DFT-LDA gives stishovite (SiO₂) a calculated bandgap energy of 5.98 eV. Experiment gives SiO2 (P42/mnm) an optical gap of 8.75 eV (single crystal, 290 K, optical absorption threshold). GGA-PBEsol gives Ba₂TiGeO₆ [Fm3̄m, cubic] an incompressibility of 177 GPa. MACE-MPA-0 (machine-learned potential) gives CuIn [P63/mmc] (-1.5% uniaxial strain along [1-100]) a volume of 19.3 A^3/atom. r²SCAN gives MgLa2N2 [I4/mmm] a unit cell dimension a of 3.765 angstrom, a c-axis lattice parameter of 13.76 angstrom, a ρ of 5.622 g/cm^3 and an average nearest-neighbour interatomic distance of 2.319 angstrom.